Computed values

Nb4Co4Ga2BiSb (I-4)
functional: mBEEF
calculated direct band gap: 0.971 eV

Li3Sb (Fm-3m), +2.4% shear strain between [110] and [001]
functional: RS-DDH
calculated direct band gap: 2.959 eV
measured: Li3Sb (Fm-3m): smallest direct gap = 3.1 eV (film, optical)

Zr2TiSiO8 (C222)
functional: GGA-PBEsol
calculated direct band gap: 2.701 eV

ScIn3O6 (R3)
functional: HSE
calculated direct band gap: 3.812 eV

MgS (P6_3/mmc), constrained to the MgSe lattice
functional: HSE
calculated direct band gap: 3.499 eV

AlB2N3 (P3m1)
functional: GGA-PBEsol
calculated direct band gap: 4.022 eV

Ca2NI (P6_3/mmc), under biaxial strain of +1% in the (10-10) plane
functional: B3LYP
calculated direct band gap: 3.897 eV

Ga2BAs2Sb (Imm2)
functional: HISS+SOC
calculated direct band gap: 2.062 eV